Ga6PAs5 in P-4m2, point defect V(Ga)^0 (site 3 of 3), supercell size: 24 atoms by DFT-HSE06 => calculated widest gap near the Fermi level 1.153 eV, calculated gap between filled and empty levels 0.000 eV
MgVO2 in I41/amd, Mo substituting for V, 1 in 8 by DFT-HSE06 => calculated widest gap near the Fermi level 1.572 eV, calculated gap between filled and empty levels 1.572 eV, net spin moment of the cell 1 μB, largest spin moment on one atom 2.362 μB
ordered In0.125Al0.875As in Pmm2 by DFT-HSE06 => calculated widest gap near the Fermi level 2.005 eV, calculated gap between filled and empty levels 2.005 eV
beta-MgMoO4 by DD-RSH-CAM => calculated widest gap near the Fermi level 7.481 eV, calculated gap between filled and empty levels 7.481 eV [observed: optical gap = 4.97 eV (the energy at which the edge's Urbach tails converge, from 100 to 500 K, by optical absorption, on a single crystal)]
cristobalite-like GeSe2 in I-42d, point defect Mg(Ge), dopant: Mg, 10% by DFT-HSE06 (remark: doubtful: the cell's symmetry or starting geometry may have kept it from a lower structure) => calculated widest gap near the Fermi level 1.771 eV, calculated gap between filled and empty levels 0.000 eV, net spin moment of the cell 0.252 μB, largest spin moment on one atom 0.037 μB [observed: undoped GeSe2 (amorphous): optical gap = 2.1 eV (298 K)]
ordered SnS1.5Te0.5, point defect Bi(Sn) (next to 4 S and 2 Te) in a sheet, sublattice concentration 1/12 by DFT-HSE06 => calculated widest gap near the Fermi level 0.853 eV, largest spin moment on one atom 0.106 μB
Pb3Sn3S4Se2 in P3m1 by DFT-HSE06 => calculated widest gap near the Fermi level 0.451 eV, calculated gap between filled and empty levels 0.451 eV
rock-salt PbSe, point defect Ti(Pb), sublattice concentration 1/16 by TASK => calculated widest gap near the Fermi level 1.363 eV [observed: undoped PbSe (Fm-3m): band gap = 0.27 eV (approximate)]
CuHg2BSe4 in I-4 by HISS+SOC => calculated widest gap near the Fermi level 1.135 eV, calculated gap between filled and empty levels 1.135 eV
CaCdI4 in C2/m, point defect Se(I) (next to 1 Ca and 2 Cd), sublattice concentration 1/24 by N12-SX => calculated widest gap near the Fermi level 1.849 eV, calculated gap between filled and empty levels 1.241 eV, net spin moment of the cell 1 μB, largest spin moment on one atom 0.492 μB
Hf2TiVO8 in Pmmm, neutral V-on-Hf antisite (site 2 of 2), 36-atom cell by N12-SX (remark: doubtful) => calculated widest gap near the Fermi level 2.025 eV
BaGe3Se4 in Pm by AM05 => calculated widest gap near the Fermi level 0.579 eV, calculated gap between filled and empty levels 0.579 eV
K2CdN12 in C2/m, neutral Cd interstitial, 45-atom cell by DFT-HSE06 => calculated widest gap near the Fermi level 3.516 eV, calculated gap between filled and empty levels 3.516 eV
BaZrO3 in I4/mcm, point defect Hf(Zr), sublattice concentration 1/8 by GW (G0W0@r2SCAN) => calculated widest gap near the Fermi level 4.809 eV, calculated gap between filled and empty levels 4.809 eV [observed: undoped BaZrO3 (cubic perovskite, Pm-3m): band gap = 4.8 eV (powder, UV-visible spectroscopy)]
4H-SiC, point defect Fe(Si) (site 2 of 2), sublattice concentration 1/16 by GFN1-xTB (tight binding) (remark: doubtful) => calculated widest gap near the Fermi level 1.222 eV [observed: undoped SiC (4H, P63mc): band gap = 3.27 eV (298 K)]
Ga4BNP4 in R3m, point defect Mg(Ga) (site 4 of 4), sublattice concentration 1/12 by MGGAC => calculated widest gap near the Fermi level 1.620 eV, calculated gap between filled and empty levels 0.000 eV
Ga5AlAs5Sb in Cm, point defect Bi(Sb), sublattice concentration 1/4 by GW (G0W0@r2SCAN) => calculated widest gap near the Fermi level 1.232 eV, calculated gap between filled and empty levels 1.232 eV
CaH2PbO2Br2 in Cm, point defect S(O) (3-fold site), sublattice concentration 1/8 by DFT (LDA) => calculated widest gap near the Fermi level 2.681 eV, calculated gap between filled and empty levels 2.681 eV
Cd5Zn3S3Se5 in P3m1, point defect As(S) (site 1 of 3), sublattice concentration 1/9 by r2SCAN+rVV10 => calculated widest gap near the Fermi level 0.985 eV, calculated gap between filled and empty levels 0.000 eV
beta-V2O5, point defect Se(V) (4-fold site), sublattice concentration 1/8 by r2SCAN+D3(BJ) => calculated widest gap near the Fermi level 0.925 eV, calculated gap between filled and empty levels 0.447 eV [observed: undoped V2O5 (orthorhombic, Pmmn): optical gap = 2.2 eV (single crystal, optical absorption edge)]
InAlPAs in Pmm2, point defect As(In)^0 (next to 2 As and 2 P), supercell size: 32 atoms by DFT-HSE06 => calculated widest gap near the Fermi level 0.674 eV, calculated gap between filled and empty levels 0.674 eV
Zn2SeTe in R3m, neutral Te-on-Zn antisite (next to 3 Se and 1 Te), 28-atom cell by DFT-r2SCAN => calculated widest gap near the Fermi level 0.858 eV, calculated gap between filled and empty levels 0.858 eV [observed: undoped ZnSe0.5Te0.5 (alloy, F-43m): band gap = 2.3 eV]
TiAl2Cl8 in C2/c, Nb substituting for Ti, 1 in 4 by HSE06+D3(BJ) => calculated widest gap near the Fermi level 2.851 eV, calculated gap between filled and empty levels 2.851 eV, net spin moment of the cell 9 μB, largest spin moment on one atom 2.177 μB
LaYO3 in R-3 by DFT-PBEsol => calculated widest gap near the Fermi level 3.951 eV, calculated gap between filled and empty levels 3.951 eV
LiCd2AlSe4 in I-4 by DD-r2SCANH => calculated widest gap near the Fermi level 3.225 eV, calculated gap between filled and empty levels 3.225 eV
TiVO3 in R32 by r2SCAN+D3(BJ) => calculated widest gap near the Fermi level 0.510 eV, calculated gap between filled and empty levels 0.510 eV
InGa4BP6 in P1, point defect Cd(Ga) (site 1 of 4), sublattice concentration 1/8 by DFT-HSE06 => calculated widest gap near the Fermi level 0.974 eV, calculated gap between filled and empty levels 0.000 eV
K3Au3As2 in R-3m, neutral K vacancy (14-fold site), 32-atom cell by DFT-PBEsol => calculated widest gap near the Fermi level 0.913 eV, calculated gap between filled and empty levels 0.000 eV
double perovskite Ba2InSbO6, point defect P(Sb), sublattice concentration 1/4 by DFT-PBEsol => calculated widest gap near the Fermi level 0.424 eV, calculated gap between filled and empty levels 0.424 eV
HP2-SiS2 in P2_1/c, point defect Ir(Si) (site 1 of 3), sublattice concentration 1/12 by DFT-r2SCAN (remark: doubtful) => calculated widest gap near the Fermi level 0.748 eV
Sr2SnO4 in P4_2/ncm, point defect Cu(Sn), sublattice concentration 1/4 by RS-DDH (remark: doubtful: the run may have ended in a false, metastable or unconverged electronic or spin state) => calculated widest gap near the Fermi level 2.235 eV, calculated gap between filled and empty levels 0.000 eV, net spin moment of the cell 0.500 μB, largest spin moment on one atom 0.300 μB [observed: undoped Sr2SnO4 (Cmce): optical gap = 4.6 eV (roughly, at an unstated temperature, by optical absorption)]
BaI2O6 in C2/c, K substituting for Ba, 1 in 4 by MS0 => calculated widest gap near the Fermi level 3.864 eV, calculated gap between filled and empty levels 0.000 eV